Task: estimate the HISS result for HfNb3C2N2 (space group Cm).
Answer: computed band gap Eg 0.00 eV

Q: What does DFT-HSE06 give for a (11-20)-oriented F6PbPd surface (space group R-3m, #166) (11.0 Å thick film)?
A: The computed band gap Eg is 3.19 eV.

Q: What does DFT-HSE06 give for a (0001) film of Nb4W3 (about 13 Å thick ({111} on the underlying cubic axes), with V for the outermost W)?
A: The computed band gap Eg is 0.00 eV.

Q: What does HISS give for a (010)-oriented gadolinium monosilicide surface (space group Pnma, #62) (7.7 Å thick film)?
A: The computed band gap Eg is 0.00 eV.

Q: What does DFT-HSE06 give for a (110)-oriented Fr2Se surface (space group Fm-3m, #225) (6.0 Å thick film)?
A: The computed band gap Eg is 1.93 eV.

Task: estimate the DFT-HSE06 result for a (100)-oriented InPd7 surface (space group I4/mmm, #139) (7.8 Å thick film).
Answer: computed band gap Eg 0.00 eV

Task: estimate the DFT-PBEsol result for Ba2Sb2Sn (space group C2/m, #12).
Answer: computed band gap Eg 0.00 eV

Q: What does HSE12 give for BiCs2O10SbSr4 (space group C2/m, #12)?
A: The computed band gap Eg is 3.45 eV.

Q: What does DFT-HSE06 give for Pd8Pt2Sn (space group C2/m, #12)?
A: The computed band gap Eg is 0.00 eV.

Task: estimate the DFT-PBEsol result for a (001)-oriented MoN3Y surface (space group C2/c, #15) (11.5 Å thick film).
Answer: computed band gap Eg 1.46 eV

In experiments on bulk GdAlO3 (Pnma), the optical gap is 7.08 eV (host exciton energy).
Q: What does HSE12s give for the (100) surface of GdAlO3 perovskite (space group Pnma) (8.0 Å film)?
A: The computed band gap Eg is 4.99 eV.

Q: What does DFT-PBEsol give for elpasolite CuF6K2Na (remark: not the ground state)?
A: The computed band gap Eg is 0.94 eV.

Task: estimate the DFT-HSE06 result for V9Mo (space group C2/m).
Answer: computed band gap Eg 0.00 eV

Task: estimate the r²SCAN+SOC result for the (010) surface of WSb2S (space group C2/m) (4.8 Å film).
Answer: computed band gap Eg 0.53 eV

Q: What does DFT-HSE06 give for a (100)-oriented CsCuF3 surface (space group I4/mcm, #140) (9.7 Å thick film)?
A: The computed band gap Eg is 0.00 eV.

Task: estimate the vdW-DF3-opt1 result for ordered Hf0.8Ti0.2S0.2Se1.8 (space group Cm, #8) (remark: doubtful: the gap is so narrow that the bands may be crossed or inverted).
Answer: computed band gap Eg 0.07 eV

Task: estimate the HISS result for a (001)-oriented Ge2Rh4Y surface (space group P42/mnm, #136) (9.6 Å thick film).
Answer: computed band gap Eg 0.00 eV

Q: What does PBEsol+D3(BJ) give for a slab cut parallel to the (100) plane of CdPb4Te5 (thickness ≈ 8 Å, indexed as {322} in the underlying cubic cell)?
A: The computed band gap Eg is 0.46 eV.

Q: What does r²SCAN+SOC give for a (11-20)-oriented La2Rh surface (space group R-3m, #166) (6.4 Å thick film)?
A: The computed band gap Eg is 0.00 eV.

Q: What does HSE03 give for C2NbV2 (space group R-3m, #166)?
A: The computed band gap Eg is 0.00 eV.

Q: What does HISS give for the (010) surface of SrHN (space group Cmcm) (12.6 Å film)?
A: The computed band gap Eg is 2.15 eV.

Task: estimate the HSEsol result for the (100) surface of MgCdZn2O4 (space group I-4m2) (4.4 Å film).
Answer: computed band gap Eg 2.05 eV

Task: estimate the GW (G0W0@PBEsol) result for MgCdZn2Se2S2 (space group Cm).
Answer: computed band gap Eg 2.24 eV

Q: What does DFT-r2SCAN give for a slab cut parallel to the (110) plane of Ca3Ga4Si2 (about 8 Å thick, orientation given in the ordered crystal's axes, with strontium in place of the outermost calcium)?
A: The computed band gap Eg is 0.00 eV.